| crystal | space group | system | method | remark | result | expt. |
|---|---|---|---|---|---|---|
| AlIn4P4As | #44 | substitutional silicon impurity at the indium site (site 3 of 4), sublattice concentration 1/20 | PBEsol | - | computed widest DOS gap near the Fermi level EF 0.750 eV; computed energy gap between occupied and unoccupied states 0.000 eV | - |
| Sn2SrRb2Se4 | #12 | (0 1 0) facet, 6.3 Å thick film | r2SCAN+D3(BJ)-ATM | - | ionization energy 4.53 eV | - |
| Cu11LiPt4 | #38 | two dopants in close proximity | r2SCAN | - | shortest Li···Li pair distance d_min 2.639 angstrom | - |
| SnHfS3Se | #44 | - | LDA | doubtful: it includes the strain energy of another functional's geometry | formation energy -1.03 eV per atom | - |
| BiIn3Ba | - | (100)-cut slab, thickness t ≈ 7 Å | PBEsol | doubtful | density of states N(E) averaged over approximately EF ± 0.2 eV 0.528 states/eV per atom | - |
| BaPdP | P-6m2 | neutral Ba interstitial, 24-atom cell | r2SCAN+SOC | doubtful | density of states N(E) averaged over approximately EF ± 0.4 eV 0.268 states/eV per atom | - |
| MnSc2TeO8 | #65 | neutral vacant oxygen site (next to 1 Mn and 2 Sc), cell size N_atoms = 24 | HSE06 | - | computed widest DOS gap near the Fermi level EF 2.706 eV; computed energy gap between occupied and unoccupied states 2.706 eV; net μ_spin per cell 8 μB; largest single-site spin moment (m_max) 3.490 μB | - |
| AlGa2P2Sb | #8 | (0 1 0) facet, 6.0 Å thick film | N12-SX | - | computed smallest valence-to-conduction band gap at the same k-point 0.997 eV | - |
| InHgCsCl6 | #149 | - | HSE06 | - | computed smallest valence-to-conduction band gap at the same k-point 4.180 eV | - |
| Au3Cu4 | Fmmm | - | PBEsol | - | density of states N(E) averaged over approximately EF ± 0.4 eV 0.288 states/eV per atom | - |
| MnSeF | #156 | 2D form, thickness 1 layer | r2SCAN+rVV10 | - | average nearest-neighbor distance ⟨dNN⟩ 2.279 angstrom; vertical height h between the lowest and highest atoms 2.553 angstrom; unit-cell parameter a 3.356 angstrom | - |
| Ba2CaNbO6 | C2/m | (010) surface, 5.9 Å film | LDA | doubtful: it includes the strain energy of another functional's geometry | surface energy 1.13 J/m^2 | - |
| Cd2Hg3Zn3S8 | P-4 | Al substituting for Zn (site 1 of 2), 1 in 6 | r2SCAN+D3(BJ)-ATM | - | ΔE_sub -0.13 eV | - |
| Ga2TaTi3C2 | #156 | substitutional silicon impurity at the carbon site (next to 6 Ti), sublattice concentration 1/8 | MACE-MPA-0 (machine-learned potential) | - | ΔE_sub 3.44 eV | - |
| GaNiPdMn | #119 | (1 0 0) facet, 9.5 Å thick film | PBEsol | - | computed band gap Eg 0.00 eV | - |
| Cd3Mg2Se3Te2 | #160 | - | PET-MAD-S 1.6 (machine-learned potential) | without LO-TO splitting | ω_max(Γ) 320 cm^-1 | - |
| Al5Mo | #182 | - | optB88-vdW | - | density of states N(E) averaged over approximately EF ± 0.4 eV 0.201 states/eV per atom | - |
| RuCoNiSi2 | #51 | - | PBEsol | - | volume 12.3 Å^3/atom | - |
| CoNb2Si2 | #12 | - | HSE06 | - | density of states N(E) averaged over approximately EF ± 0.4 eV 0.356 states/eV per atom | - |
| TaZr2Si2 | #127 | (1 0 0) facet, 6.8 Å thick film | HSE06 | - | computed band gap Eg 0.00 eV | - |
| SnMnNa2Se4 | #82 | neutral vacant sodium site (site 1 of 2), 32-atom cell, μi = μi(pure element) | r2SCAN+rVV10 | doubtful: it includes the strain energy of another functional's geometry | E_f 2.90 eV | - |
| φ-AgIn2 | I4/mcm | - | r2SCAN | - | unit-cell parameter a 6.852 angstrom; c-axis lattice parameter 5.736 angstrom | a = 6.881, c = 5.62 Å (X-ray diffraction) |
| tetragonal BiOBr | - | 2D form, 3 layers thick | HSE06+D3 | - | computed smallest valence-to-conduction band gap at the same k-point 3.651 eV | bulk BiOBr (P4/nmm): smallest direct gap = 3.0 eV (293 K, optical absorption) |
| InCuFe2Se4 | I-42m | neutral Fe vacancy, 32-atom cell | SOGGA11 | doubtful: the moment doesn't fit the electron count, so bands are partly filled on this k-mesh | net μ_spin per cell 4.525 μB; largest single-site spin moment (m_max) 3.267 μB | - |